According to DFT-r2SCAN, BaSc2S4 (Cmcm) has a B/G of 1.81, a compressional wave velocity of 5.79 km/s, a shear sound velocity of 3.26 km/s, an average acoustic velocity of 3.63 km/s, a Debye temperature (ΘD) of 381 K and a minimum lattice thermal conductivity of 0.85 W m-1 K-1.
At the DFT-r2SCAN level, monoclinic Na2 O7 Ti3 (P2_1/m, No. 11) shows a B/G of 2.26, a compressional wave velocity of 6.94 km/s, a shear sound velocity of 3.66 km/s, an average acoustic velocity of 4.09 km/s, a Debye temperature (ΘD) of 531 K and a minimum lattice thermal conductivity of 1.5 W m-1 K-1.
According to DFT-r2SCAN, monoclinic O9 S2 Ta2 (P2_1/c, No. 14) has a B/G of 1.88, a compressional wave velocity of 4.90 km/s, a shear sound velocity of 2.73 km/s, an average acoustic velocity of 3.04 km/s, a Debye temperature (ΘD) of 376 K and a minimum lattice thermal conductivity of 0.99 W m-1 K-1.
According to DFT-r2SCAN, monoclinic Br1 Nd3 S8 Si2 (C2/c, No. 15) has a B/G of 2.66, a compressional wave velocity of 4.34 km/s, a shear sound velocity of 2.17 km/s, an average acoustic velocity of 2.44 km/s, a Debye temperature (ΘD) of 253 K and a minimum lattice thermal conductivity of 0.59 W m-1 K-1.
At the DFT-r2SCAN level, orthorhombic Ba1 Ga4 Rh1 (Pmma, No. 51) (remark: metallic, and in good metals electrons carry most of the heat) shows a B/G of 1.94, a compressional wave velocity of 3.81 km/s, a shear sound velocity of 2.11 km/s, an average acoustic velocity of 2.35 km/s, a Debye temperature (ΘD) of 253 K and a minimum lattice thermal conductivity of 0.58 W m-1 K-1.
According to DFT-r2SCAN, monoclinic Cl1 O8 Pr3 Si2 (C2/c, No. 15) has a B/G of 2.23, a compressional wave velocity of 5.89 km/s, a shear sound velocity of 3.12 km/s, an average acoustic velocity of 3.49 km/s, a Debye temperature (ΘD) of 426 K and a minimum lattice thermal conductivity of 1.1 W m-1 K-1.
According to DFT-r2SCAN, elpasolite Rb2NaGdF6 has a B/G of 1.87, a compressional wave velocity of 3.95 km/s, a shear sound velocity of 2.21 km/s, an average acoustic velocity of 2.46 km/s, a Debye temperature (ΘD) of 281 K and a minimum lattice thermal conductivity of 0.69 W m-1 K-1.
According to DFT-r2SCAN, cubic Laves phase SrRh2 (remark: metallic, and in good metals electrons carry most of the heat) has a B/G of 2.87, a compressional wave velocity of 4.49 km/s, a shear sound velocity of 2.19 km/s, an average acoustic velocity of 2.46 km/s, a Debye temperature (ΘD) of 275 K and a minimum lattice thermal conductivity of 0.69 W m-1 K-1. In experiments on it, the Debye temperature is 250 K (cubic Laves phase C15 (MgCu2 type), ceramic, calorimetric, specific heat).